Calculated properties

formula & space group & theory & remark & result & experimental value \\
\hline
La5Nd3O12 & I213 & DFT-HSE06 & 4f levels left out & calculated E_g (direct) 5.21 eV; calculated band-gap energy (incl. SOC) 5.09 eV & - \\
TiSn₂O₆ & Cmm2, No. 35 & DFT-HSE06 & - & calculated E_g (direct) 3.71 eV; calculated band-gap energy (incl. SOC) 3.71 eV; volumetric mass density 6.11 g cm⁻³; formation energy with respect to competing phases 28 meV/atom & - \\
orthorhombic Sb₂O₃ & Pccn, No. 56 & r2SCAN+rVV10 & - & calculated E_g (direct) 2.29 eV & optical gap = 3.3 eV (orthorhombic) \\
Th3P4-type Th₃As₄ & - & DFT-HSE06 & - & calculated E_g (direct) 0.74 eV & band gap = 0.43 eV (experimental value quoted from the Gmelin handbook) \\
LiAgSe & F-43m, No. 216 & DFT-HSE06 & - & calculated E_g (direct) 1.20 eV; calculated band-gap energy (incl. SOC) 1.11 eV & - \\
CaHfN2 & P63/mmc & DFT-HSE06 & - & calculated E_g (direct) 2.25 eV; calculated band-gap energy (incl. SOC) 1.65 eV & - \\
PbO & I4/mmm & DFT-HSE06 & - & calculated E_g (direct) 2.69 eV; calculated band-gap energy (incl. SOC) 2.62 eV & PbO (P4/nmm): smallest direct gap = 2.84 eV (300 K, optical absorption); PbO (phase not stated): band gap = 2.8 eV \\
LuUO₄ & P4/mmm, No. 123 & DFT-HSE06 & - & calculated E_g (direct) 2.51 eV & - \\
CdIn₂As₂Te & P3m1, No. 156 & DFT-HSE06 & - & calculated E_g (direct) 0.41 eV; calculated band-gap energy (incl. SOC) 0.19 eV & - \\
K₆FeSb₅S₁₂ & C2, No. 5 & DFT-HSE06 & - & calculated E_g (direct) 1.95 eV; calculated band-gap energy (incl. SOC) 1.94 eV & - \\
Li₂AlHO₂ & P-3m1, No. 164 & DFT-HSE06 & - & calculated E_g (direct) 6.64 eV & - \\
In₆AlAs₇ & Cm, No. 8 & DFT-HSE06 & - & calculated E_g (direct) 0.71 eV; calculated band-gap energy (incl. SOC) 0.60 eV & - \\
Ca2Hg5Cd5O10(OH)2Cl2 & R3m & HSE06+D3 & - & calculated E_g (direct) 2.40 eV; volumetric mass density 7.09 g cm⁻³ & - \\
BiIn₃₁Sn₈S₃₂ & R3, No. 146 & HSEsol & - & calculated E_g (direct) 1.75 eV; volumetric mass density 5.00 g cm⁻³ & - \\
BaIn₂Te₄ & Cccm, No. 66 & DFT-HSE06 & - & calculated E_g (direct) 2.15 eV & - \\
Ti₃Si₂₁N₃₂ & P-6, No. 174 & DFT-HSE06 & - & calculated E_g (direct) 2.85 eV; volumetric mass density 3.35 g cm⁻³ & - \\
half-Heusler YPdSb & - & DFT-HSE06 & - & calculated E_g (direct) 1.35 eV & - \\
Mg₃AsP & P3m1, No. 156 & DFT-HSE06 & - & calculated E_g (direct) 2.18 eV & - \\
WMoTe4 & Pnma & DFT-HSE06 & - & calculated E_g (direct) 1.15 eV; calculated band-gap energy (incl. SOC) 0.96 eV & - \\
half-Heusler ZrNiSi & - & DFT-HSE06 & - & calculated E_g (direct) 1.37 eV; calculated band-gap energy (incl. SOC) 0.99 eV & - \\
Pb₂Si₂₃O₄₇(O₂) & P1, No. 1 & DFT-HSE06 & - & calculated E_g (direct) 5.37 eV; calculated band-gap energy (incl. SOC) 5.09 eV & - \\
GaAl₅O₉ & C2/m, No. 12 & DFT-HSE06 & - & calculated E_g (direct) 6.17 eV; calculated band-gap energy (incl. SOC) 5.99 eV & - \\
Ca4Bi2O & I4/mmm & DFT-HSE06 & - & calculated E_g (direct) 1.74 eV & - \\
PbSb2O6-type SrSb₂O₆ & - & DFT-HSE06 & - & calculated E_g (direct) 5.11 eV & - \\